According to EAM (force field), Zr5CuPb3 (#193) (remark: doubtful: it relaxed to a cell whose proportions differ from the given one's by over 8%) has a volume of 26.2 Å³/atom.

Experiment gives PdSi (Pnma) a volume of 14.51 Å³/atom (diffraction). At the PBE level, PdSi (Pmmn) shows a volume of 14.5 Å³/atom.

At the PBEsol level, Ni2GeSi (#4) shows a volume of 11.9 Å³/atom.

In experiments on unstrained Si2O3H2 (R-3), the volume is 12.80 Å³/atom (29 K, diffraction). According to r²SCAN+D3(BJ), Si2O3H2 (#148) (-1.2% uniaxial strain along [0001]) has a volume of 11.9 Å³/atom.

According to PBEsol, Ge4ScBi3Te10 (#6) (+1.5% biaxial strain in the (001) plane) has a volume of 31.4 Å³/atom.

According to PBEsol, InAlN2 (#156) has a volume of 12.9 Å³/atom.

In experiments on unstrained CuRh2O4 (I41/amd), the volume is 10.76 Å³/atom (295 K, diffraction). According to PBEsol, cubic spinel CuRh2O4 (-1.5% uniaxial strain along [110]) has a volume of 10.9 Å³/atom.

At the r2SCAN level, In2GeSiO7 (#8) (-1.5% biaxial strain in the (001) plane) shows a volume of 12.3 Å³/atom.

According to PBE, FeMnPdNi (#47) (+2% uniaxial strain along [010]) has a volume of 13.2 Å³/atom.

At the PBEsol level, Ta3SnS6 (#193) (+2% biaxial strain in the (11-20) plane) shows a volume of 21.3 Å³/atom.

In the lab, unstrained SnO2 (P42/mnm) shows a volume of 11.91 Å³/atom (diffraction). At the SevenNet-l3i5 (machine-learned potential) level, rutile tin(IV) oxide (#136) (-1% biaxial strain in the (001) plane) shows a volume of 12.5 Å³/atom.

At the PBE level, HfGeSiS6 (#3) shows a volume of 32.7 Å³/atom.